Simulation summary

1. ordered GaSe₀.₇₅S₀.₂₅ (P3m1, No. 156): HSE06@PBE theoretical smallest direct gap 1.674 eV
2. ordered Cd₀.₅Zn₀.₅Te (P3m1, No. 156), -0.8% strain applied along the [1-100] axis: HSE06@PBE theoretical smallest direct gap 1.544 eV
3. h-boron nitride (P6₃/mmc, No. 194), +1.5% strain applied along the [1-100] axis: PBE0 theoretical smallest direct gap 5.498 eV; vs experiment: BN (hexagonal (h-BN), P63/mmc): smallest direct gap = 6.4 eV (film, 300 K, photocurrent spectroscopy)
4. ordered Si₀.₃₇₅Ge₀.₆₂₅ (Cm, No. 8), biaxially strained by +1.5% in the (001) plane: PBE0 theoretical smallest direct gap 1.365 eV
5. alumina (Pnnm, No. 58), pressurized to 4 GPa: HSE06@PBE theoretical smallest direct gap 5.305 eV; vs experiment: Al2O3 (R-3c) at ambient pressure: band gap = 9.0 eV
6. magnesium germanium nitride (P3m1, No. 156): mBJ theoretical smallest direct gap 1.173 eV; vs experiment: MgGeN2 (Pna21): band gap = 4.28 eV (film, optical transmittance)
7. Sb8Te3Se9 (Pm), -1% uniaxial strain along [010]: hybrid DFT (HSE06) theoretical smallest direct gap 0.936 eV
8. Li₂TaVO₆ (R3, No. 146): DFT (PBEsol) theoretical smallest direct gap 2.508 eV